Simulation summary

We ran DFT (PBE) on Mn<sub>2</sub>ZrTiO<sub>6</sub> [R3] (ε<sub>biax</sub> = +1.5% in the (0001) plane) and found that its net magnetization is 0.00 μB/atom.
We ran PBE0 on LaScF<sub>6</sub> [P2/m] and found that its calculated band gap is 8.00 eV.
When BaPd<sub>2</sub>Bi<sub>2</sub> [P4/mmm] is calculated with PET-OMat-S (machine-learned potential), the elastic stiffness c44 is 17.42 GPa, the Poisson's ratio (Voigt–Reuss–Hill average) is 0.353, the polycrystalline P-wave velocity is 2.750 km/s, the transverse acoustic velocity v<sub>T</sub> in polycrystalline form is 1.309 km/s and the Debye temperature (elastic) is 144.4 K.
We ran r2SCAN meta-GGA on NbAg [Pmma] and found that its volume is 17.3 Å³/atom.
When Mg<sub>2</sub>Pb<sub>3</sub>S<sub>4</sub>Se [Imm2] is calculated with DFT (PBEsol), the lattice parameter a is 3.958 Å, the b-axis length is 5.783 Å, the cell length c is 20.26 Å, the volumetric mass density is 6.282 g/cm³, the mean nearest-neighbor separation is 2.739 Å and the shortest S–neighbor distance in the first coordination shell is 2.579 Å.
When aluminium [Fm-3m] ((110) in-plane biaxial strain of -3.6%, no out-of-plane cell relaxation) is calculated with DFT (PBEsol), the Fermi-level density of states is 0.371 states/eV per atom, the ⟨v<sub>F</sub>⟩ is 14.31 10⁵ m/s, the strain energy E<sub>s</sub> is 26.75 meV atom⁻¹ and the mean in-plane stress (negative in compression) is -8.298 GPa.
We ran MACE-MPA-0 (machine-learned potential) on Pb2HfNbO6 [P4/mmm] and found that its frequency of the lowest Γ-point optical mode (negative values denote imaginary frequencies) is -84.53 1/cm.
When HfZr [P-6m2] is calculated with DFT-LDA, the E<sub>f</sub> is 0.00 eV atom⁻¹.
When LaBi<sub>2</sub>O<sub>4</sub>Cl [P4/mmm] is calculated with HSE06 hybrid DFT, the calculated band gap is 2.17 eV. In the lab, LaBi2O4Cl (P21/c) shows a band gap of 2.79 eV (powder, optical absorption edge).
We ran PET-MAD-S 1.6 (machine-learned potential) on La<sub>2</sub>BiF<sub>2</sub>Cl [P4mm] and found that its frequency of the lowest Γ-point optical mode (negative values denote imaginary frequencies) is 51.96 1/cm.
When Ga2PAs [Cm] (-2% biaxial strain in the (100) plane) is calculated with r2SCAN meta-GGA, the CBM effective mass is 0.36 m₀.
When columbite titanium(IV) oxide is calculated with r²SCAN+rVV10, the direction-averaged hole mass m<sub>h</sub> (harmonic mean) is 1.074 m₀. Measurements on TiO2 (anatase, I41/amd) find a hole mass of 0.8 m_e (298 K).